Simulation summary

Formula  Symmetry  System  Functional  Remark  Result  observed
orthorhombic Au1 Cu8 Pd5  Amm2, no. 38  pressure: 10 GPa  optB88-vdW  -  density of states within about 0.4 eV of the Fermi level 0.390 states/eV per atom  -
BSe  R-3m  at 4 GPa  r2SCAN+D3(BJ)  -  volume 14.9 Å³ per atom  -
AgAuPbO2  C2/c  -  PBEsol  -  hole mass (harmonic mean over directions) 0.514 m_e; shear modulus (Hill average) 14.88 GPa; Young's modulus (Hill average) 40.94 GPa; Poisson's ratio (Hill average) 0.376; longitudinal speed of sound in a polycrystal 2.668 km/s  -
orthorhombic Mg1 Si1 Sr1  Pnma, no. 62  -  PBEsol  -  volume 24.7 Å³ per atom  -
monoclinic C₄H₇I₂NSe₂  Cc, no. 9  cell parameters taken from C₄H₇I₂NS₂  PBEsol  -  mean distance to the nearest neighbour 1.441 Å; mean distance from the Se site to its first shell of neighbours 1.904 Å  -
orthorhombic Ge3 S1 Se2  Amm2, no. 38  under biaxial strain of -0.8% in the (001) plane  r2SCAN+rVV10  -  lattice constant a 3.690 Å; lattice constant b 8.946 Å; lattice constant c 8.276 Å; density 4.958 g/cm³; mean distance to the nearest neighbour 2.489 Å; shortest distance from Se to its first shell of neighbours 2.498 Å  -
tetragonal Ba1 F1 Li1 Te1  P4/nmm, no. 129  -  PET-MAD-S 1.6+D3(BJ) (machine-learned potential)  -  shear modulus (Hill average) 25.62 GPa; Young's modulus (Hill average) 63.35 GPa; elastic constant C11 85.31 GPa; elastic constant C12 14.58 GPa; elastic constant C13 28.18 GPa; elastic constant C33 51.95 GPa  -
tetragonal Br1 I1 Li2  P4/mmm, no. 123  -  PBEsol+D3  -  volume 22.3 Å³ per atom  -
Ba3ScAlO6  Cmmm  -  vdW-DF2  -  electron effective mass 0.96 electron masses  -
MnCo2Ni  I-4m2  -  PBEsol  -  orbital moment of the most magnetic element 0.021 μB; shear modulus (Hill average) 132.8 GPa; Young's modulus (Hill average) 336.9 GPa; elastic constant C11 337.1 GPa; elastic constant C12 190.1 GPa; elastic constant C13 188.5 GPa  -
orthorhombic Hf1 Ni1 Ti1  Pnma, no. 62  -  r2SCAN  -  volume 16.4 Å³ per atom  -
orthorhombic Hf1 Ir1 Pd1  Cmcm, no. 63  -  r2SCAN  -  formation energy -0.79 eV per atom  -
tetragonal Ba1 Mn1 O4 Pb1  I4mm, no. 107  -  r2SCAN  -  formation energy -2.14 eV per atom  -
tetragonal Al1 B4 N5  I4̄m2, no. 119  -  GFN1-xTB (tight binding)  without LO-TO splitting  highest zone-center phonon 1091 cm⁻¹  -
tetragonal Se5 Te1 Tl4  I4/m, no. 87  -  PBEsol  -  formation energy -0.22 eV per atom  -
hcp Fe  P6₃/mmc, no. 194  uniaxial [11̄00] strain of +2%  r2SCAN+rVV10  -  volume 9.9 Å³ per atom  unstrained Fe (Im-3m): volume 11.70 Å³/atom (8 K, diffraction)
monoclinic Ge5 H10 N2 Te2  C2/c, no. 15  pressure: 6 GPa  HSE06  -  electron effective mass 0.61 electron masses  -
rhombohedral Br2 I1 Rb1  R3̄m, no. 166  uniaxial [0001] strain of -1.2%  r2SCAN  -  calculated band gap 2.27 eV  -
tetragonal Co2 Ga3 Mn1  P4/mmm, no. 123  cell parameters taken from MnCo₂Al₃  MS-B86bl  -  calculated band gap 0.00 eV  -
monoclinic Ag1 Al1 Cd2 Se4  Cm, no. 8  uniaxial [100] strain of +3%  PET-OMat-S (machine-learned potential)  -  energy relative to the unstrained cell 3.319 meV/atom; uniaxial stress, positive in tension 1.305 GPa  -
Ba2IrAuIn4  Amm2  -  r2SCAN  -  formation energy -0.57 eV per atom  -
trigonal Al2 Cu1 Hf2 Ni3  P3m1, no. 156  pressure: 3 GPa  PBEsol  -  density of states within about 0.2 eV of the Fermi level 0.466 states/eV per atom  -
WTi2O6  C2  -  r2SCAN  -  magnetic moment 0.22 μB per atom  -
monoclinic C2 Hg1 N2 Se2  C2/m, no. 12  pressure: 2 GPa  TM  -  hole mass (harmonic mean over directions) 0.911 m_e  -
monoclinic Au6 Sn5  C2/c, no. 15  under biaxial strain of +1.5% in the (001) plane  MS-B86bl  -  calculated band gap 0.00 eV  -
Fe7Ni2  P-3m1  +3.6% biaxial strain in the (0001) plane, other dimensions held  PBEsol  -  magnetic moment 2.20 μB per atom  -
tetragonal Fe3 Hf4 Rh1  P4/mmm, no. 123  -  PBEsol  -  calculated band gap 0.00 eV  -
hexagonal Al1 O3 V1  P6₃/mmc, no. 194  up-down-up-down spin configuration  LDA  -  largest spin moment on one atom 1.812 μB; energy relative to the parallel start -0.616 meV per V atom  -
cubic Cr1 Ga1  Pm3̄m, no. 221  -  MS0  -  magnetic moment 0.00 μB per atom  -
tetragonal Li1 Pd1 V2  P4/mmm, no. 123  -  HSE06  -  volume 13.0 Å³ per atom  -
cubic Li1 Mg2 Ni1  Fm3̄m, no. 225  -  MACE-MPA-0 (machine-learned potential)  -  bulk modulus 50 GPa  -
monoclinic Ag1 In1 Sc2 Se4  P2/m, no. 10  -  PBEsol  -  volume 22.6 Å³ per atom  -